V2Co (I4/mcm) was studied in HSE12+SOC, where its density of electronic states g(E) within roughly 0.2 eV on either side of the Fermi level equals 0.609 states/eV per atom.

Y₆WS₁₂ (R3̄) ((0001) biaxial strain, ε∥ = -2.4%, ε⊥ = 0) was studied in DFT-PBEsol, where its hole conductivity effective mass (directional harmonic mean) equals 0.588 m_e, its E_strained − E_unstrained equals 15.77 meV per atom and its avg. in-plane stress (+ = tension) equals -4.700 GPa.

Mg₂SnSiAs₄ (I4̄) (biaxially strained by -2% in the (100) plane) was studied in DFT-PBEsol, where its hole conductivity effective mass (directional harmonic mean) equals 0.265 m_e, its median ħω of optical transitions equals 3.607 eV, its E_strained − E_unstrained equals 4.820 meV per atom and its avg. in-plane stress (+ = tension) equals -1.538 GPa.

As measured, Ga2O3 (C2/m) has a volume of 10.44 Å³/atom (273 K, diffraction). Within DFT-r2SCAN, CaIrO3-type Ga₂O₃ is found to have an atomic volume of 9.3 Å³/atom.

Co₆NiTa₂Ti₂ (P3m1) was studied in BEEF-vdW, where its formation energy from the elements equals -0.16 eV per atom.

Within rMS-RPBEl, TiWN (P4/nmm) is found to have a formation energy from the elements of -0.91 eV per atom.

Within DFT-r2SCAN, BaSrSe₂O₈ (P3̄m1) is found to have a C33 of 72.85 GPa, a C44 of 23.50 GPa, a polycrystalline Poisson's ratio ν (Hill average) of 0.343, a polycrystalline P-wave velocity of 4.350 km s⁻¹, a transverse acoustic velocity vT in polycrystalline form of 2.129 km s⁻¹ and an elastic Debye temperature θD of 268.2 K.

Within PBEsol+DMFT, Hf₄MnCu (P4/mmm) is found to have a calculated band gap of 0.00 eV.

Within MS-B86bl, LuCuO₃ (R3̄c) (remark: doubtful: it includes the strain energy of another functional's geometry) is found to have a formation energy from the elements of -1.78 eV per atom.

Ga₂Al₂B₃As₇ (R3m) (biaxially strained by +3% in the (0001) plane) was studied in DFT-r2SCAN, where its E_strained − E_unstrained equals 19.59 meV per atom and its avg. in-plane stress (+ = tension) equals 5.274 GPa.

Within DFT-r2SCAN, ErCu₂As₂ (P3̄m1) is found to have a formation energy from the elements of -0.84 eV per atom.

AlGeSb (P3̄m1) was studied in PET-MAD-S 1.6 (machine-learned potential), where its C44 equals 24.12 GPa, its polycrystalline Poisson's ratio ν (Hill average) equals 0.279, its estimated Vickers hardness (empirical correlation) equals 4.191 GPa, its polycrystalline P-wave velocity equals 4.543 km s⁻¹, its transverse acoustic velocity vT in polycrystalline form equals 2.514 km s⁻¹ and its elastic Debye temperature θD equals 274.9 K.

Within rev-vdW-DF2, Ge₇Si (P4̄m2) (+2% uniaxial strain parallel to [100]) is found to have an atomic volume of 23.9 Å³/atom.

ZrS₂I₂ (P1̄) (biaxially strained by +0.5% in the (001) plane) was studied in HSE06+D3, where its calculated smallest direct gap equals 2.221 eV, its E_strained − E_unstrained equals 0.256 meV per atom and its avg. in-plane stress (+ = tension) equals 0.311 GPa.

GaAl₃BAs₅ (R3m) (R3m site ordering, fraction of unlike pairs = 7%) was studied in DFT-PBEsol, where its formation energy from the elements equals -0.19 eV per atom.

Within SevenNet-l3i5 (machine-learned potential), Ti4Ru5Al (P4/mmm) (-2.4% uniaxial strain along [100]) is found to have an E_strained − E_unstrained of 6.511 meV per atom and a σ (uniaxial, tension positive) of -6.055 GPa.

Mo₂W₂PdPt₇ (Pmm2) ((001) biaxial strain, ε∥ = +1.5%, ε⊥ = 0) was studied in DFT-r2SCAN, where its average distance from each atom to its closest neighbor equals 2.740 Å, its shortest Pt–neighbor distance in the first coordination shell equals 2.710 Å and its maximum distance from Pt to its first-shell neighbors equals 2.854 Å.

Within r2SCANh, Sn₂Zn₂SeTe₃ (P3m1) is found to have a calculated smallest direct gap of 1.583 eV.

Within HSEsol, Mn₂Zr₂CSn₂ (I4/mmm) (lattice parameters set to Mn₂Zr₂CGe₂ values) is found to have a calculated band gap of 0.00 eV.

Measurements on unstrained Fe (Fm-3m) find a volume of 11.58 Å³/atom (diffraction). fcc Fe (Fm3̄m) (-1.5% uniaxial strain parallel to [110]) was studied in MEAM (force field), where its atomic volume equals 11.7 Å³/atom.

Zr2RuGe2 (P4/mbm) was studied in PET-OMat-S (machine-learned potential), where its C44 equals 99.38 GPa, its polycrystalline Poisson's ratio ν (Hill average) equals 0.249, its polycrystalline P-wave velocity equals 5.810 km s⁻¹, its transverse acoustic velocity vT in polycrystalline form equals 3.358 km s⁻¹ and its elastic Debye temperature θD equals 425.8 K.

Within DFT-PBEsol, CoRuP₂ (P2₁/m) (+1% uniaxial strain parallel to [010]) is found to have a density of electronic states g(E) within roughly 0.2 eV on either side of the Fermi level of 0.360 states/eV per atom.

TaCu₂ (Fd3̄m) was studied in DFT (LDA), where its density of electronic states g(E) within roughly 0.2 eV on either side of the Fermi level equals 1.738 states/eV per atom.

Within DFT-r2SCAN, Cd₅Be₂Se₂Te₅ (R3m) is found to have an electron band mass of 0.14 m_e.

Measurements on unstrained Bi2Se3 (tetradymite, R-3m) find a band gap of 0.27 eV (298 K). Within DFT-HSE06, Bi₂Se₃ (P31c) (biaxially strained by +1% in the (101̄0) plane) is found to have a calculated smallest direct gap of 1.394 eV.

NiFe₂Se₄ (C2/m) (biaxially strained by -1.5% in the (001) plane) was studied in DFT-r2SCAN (remark: doubtful), where its atomic volume equals 17.4 Å³/atom.

R-phase BiFeO₃ (+1.8% shear, axes [0001] and [112̄0]) was studied in r2SCAN+rVV10 (remark: doubtful), where its hole conductivity effective mass (directional harmonic mean) equals 1.453 m_e.

Within MACE-MPA-0 (machine-learned potential), Cs4TiVF10 (C2/m) is found to have an atomic volume of 21.9 Å³/atom.

NbMoCo₁₀ (R3̄) was studied in DFT-PBEsol, where its formation energy from the elements equals 0.02 eV per atom.

Within TASK, Sr4PbS5 (I4/mmm) is found to have an electron band mass of 0.26 m_e.

Within DFT-PBEsol, Cd₂Pb₂Se₃Te (P3m1) is found to have an electron band mass of 0.27 m_e.

ZnInF₆ (R3̄) (+2.4% uniaxial strain parallel to [0001]) was studied in PET-OMAD-S (machine-learned potential), where its atomic volume equals 13.6 Å³/atom.